formula & space group & case & theory & remark & result & measured \\
\hline
InSc4N5 & R3m & - & SevenNet-0 (machine-learned potential) & - & softest optical mode frequency at q = 0 (negative if unstable) 61.95 1/cm & - \\
monoclinic ordered Ga$_{0.5}$Al$_{0.5}$P & Cm, No. 8 & -2.25% uniaxial strain along [010] & GGA-PBE & - & first-shell Al bond distance (max.) 2.380 Å; avg. transverse strain ε$_{T}$ 0.519 % & - \\
beta-Si$_{3}$N$_{4}$ & P6$_{3}$/m, No. 176 & -1.5% biaxial strain in the (10-10) plane & GFN1-xTB (tight binding) & - & mean atomic volume 11 Å^3/atom & unstrained Si3N4 (P63/m): volume 10.39 Å³/atom (200 K, diffraction) \\
tetragonal CuAlO$_{2}$ & P4mm, No. 99 & - & LDA & - & DOS near E$_{F}$ (about ±0.2 eV) 0.282 states/eV per atom; avg. Fermi velocity v$_{F}$ 1.694 10⁵ m/s & - \\
rhombohedral Mg$_{3}$GaAlO$_{6}$ & R3m, No. 160 & - & GGA-PBE & doubtful & m$_{h}$* (harmonic average over directions) 3.401 mₑ & - \\
TiFeP & Pnma & - & GGA-PBE & - & net spin moment 0.0 μB/atom & - \\
orthorhombic Ru$_{3}$Ir & Pmm2, No. 25 & +1.5% biaxial strain in the (010) plane & PET-MAD-S 1.6 (machine-learned potential) & - & mean atomic volume 14 Å^3/atom & - \\
WO3 & P4/nmm & - & LAK & - & energy relative to the P6/mmm phase -44.43 meV atom⁻¹ & - \\
Co2PdPtCu4 & P4mm & - & LDA & - & DOS near E$_{F}$ (about ±0.2 eV) 0.794 states/eV per atom; spin polarization near E$_{F}$ -52.31 %; largest on-site spin moment 1.707 Bohr magnetons & - \\
tetragonal MgGd$_{2}$Ge$_{2}$ & P4/mbm, No. 127 & +0.75% uniaxial strain along [001] & MACE-MPA-0 (machine-learned potential) & - & E$_{strain}$ 0.481 meV atom⁻¹; uniaxial stress σ (positive in tension) 0.886 GPa & - \\
rhombohedral LiSbS$_{2}$ & R$\bar{3}$m, No. 166 & -1% uniaxial strain along [11-20] & GGA-PBEsol & - & mean atomic volume 20 Å^3/atom & - \\
rocksalt PbTe & Fm$\bar{3}$m, No. 225 & +0.8% biaxial strain in the (111) plane & GGA-PBE & - & calculated direct gap E$_{g}$,dir 0.667 eV & unstrained PbTe (rocksalt, Fm-3m): smallest direct gap 0.32 eV (300 K) \\
Cs2CuCoF6 & Fm-3m & - & GGA-PBEsol & - & formation enthalpy -2.1 eV/atom & - \\
trigonal Ga$_{2}$BSb$_{3}$ & P3m1, No. 156 & - & PBE+D3(BJ) & - & formation enthalpy 0.2 eV/atom & - \\
Ag2ZnGeS4 & I-4, no. 82 & ε_biax = +0.75% in the (001) plane & LDA & - & calculated direct gap E$_{g}$,dir 0.785 eV & unstrained Ag2ZnGeS4 (tetragonal, I-42m): band gap 2.5 eV \\
GeSb2Se4 & I-4m2 & - & rSCAN & - & formation enthalpy -0.1 eV/atom & - \\
trigonal Co$_{2}$NiPt$_{3}$ & P$\bar{3}$m1, No. 164 & - & EAM (force field) & - & compression modulus 225 GPa & - \\
orthorhombic CoFe & Imma, No. 74 & -0.8% biaxial strain in the (001) plane & MACE-MPA-0 (machine-learned potential) & - & E$_{strain}$ 1.895 meV atom⁻¹; mean in-plane stress (negative in compression) -3.343 GPa & - \\
trigonal Ga$_{3}$SbBi$_{2}$ & P3m1, No. 156 & on the lattice of In3SbBi2 & PW91+SOC & - & calculated E$_{g}$ 0.0 eV & - \\
monoclinic CoPt$_{2}$NiSi$_{4}$ & Pm, No. 6 & - & LDA & - & DOS near E$_{F}$ (about ±0.2 eV) 0.271 states/eV per atom & - \\
hexagonal Ba$_{2}$Ag$_{2}$CSe & P$\bar{6}$m2, No. 187 & at 1.5 GPa & GGA-PBEsol & - & calculated E$_{g}$ 0.0 eV & - \\
RuAl2 & Fddd & - & GGA-PBEsol & - & Hill shear modulus 109.9 GPa; VRH Young's modulus 273.7 GPa; Hill-averaged Poisson ratio 0.246; longitudinal acoustic velocity (polycrystalline average) 7.215 km s⁻¹; polycrystalline shear wave velocity 4.188 km s⁻¹; Debye temperature Θ$_{D}$ from the average sound velocity 578.2 K & Debye temperature 520 K (orthorhombic TiSi2 type, ceramic, from elastic constants, ultrasonic pulse echo) \\
Rb2CuMnF6 & Fm-3m & - & r²SCAN & - & net spin moment 0.4 μB/atom & - \\
orthorhombic LiAlMnO$_{4}$ & Pnma, No. 62 & - & PBE+U & - & unit cell dimension a 9.356 Å; lattice parameter b 2.867 Å; lattice parameter c 10.02 Å & - \\